DFT results

Compound & Symmetry & Theory & Remark & Computed Eg [eV] & expt. \\
\hline
CsNpTeSe & R3m & HSE06 & - & 1.81 & - \\
CuCdCl₄ & C2/c & r2SCAN+U+rVV10 & - & 1.61 & - \\
C₁₆H₁₂CoO₆ & P2₁/c & HSE06 & - & 3.18 & - \\
CuCd₂InSe₄ & Cm & r2SCAN+rVV10 & - & 0.00 & CuCd2InSe4 (alloy, F-43m): band gap = 1.05 eV \\
Ba₄GdIr₃O₁₂ & C2/m & HSE06 & - & 0.86 & - \\
Tm₄(Te₄O₁₀)(SO₄)₄ & P1̄ & HSE06 & 4f levels left out & 5.19 & - \\
V₃Cr₄Mn & P4/mmm & r2SCAN & - & 0.00 & - \\
CsLi2TeI & I4mm & r2SCAN+rVV10 & - & 3.20 & - \\
BeCrSnF₆ & P1 & r2SCAN+U+rVV10 & - & 2.45 & - \\
Ca₂InRh₃O₈ & R3m & HSE06 & - & 2.07 & - \\
C₂₀H₁₈N₄O₁₂S₂ & P1̄ & r2SCAN+rVV10 & - & 2.67 & - \\
Ti₂Nb₅Rh & Pbam & r2SCAN & - & 0.00 & - \\
CsAuS₂ & P4/mbm & HSE06 & - & 1.99 & - \\
Cs₂VCl₄F₂ & C2/m & HSE06 & - & 3.09 & - \\
Rb₂TcI₆ & Fm3̄m & HSE06 & - & 1.69 & - \\
Gd₃AlO₆ & Cmc2₁ & HSE06 & - & 5.82 & - \\